Computed values

Task: estimate the PW91 result for La3Ta2N3O4 (I-4m2) (-1.5% uniaxial strain along [110]).
Answer: mean density of states in a window of roughly ±0.4 eV centred on EF 0.261 states/eV per atom

When Zr0.5Ti0.5O2 (alloy, Pbcn) is measured, the band gap is 3.65 eV (diffuse reflectance at room temperature).
Task: estimate the PBE0 result for ordered Zr0.5Ti0.5O2 (Cmmm).
Answer: computed VBM–CBM gap 4.47 eV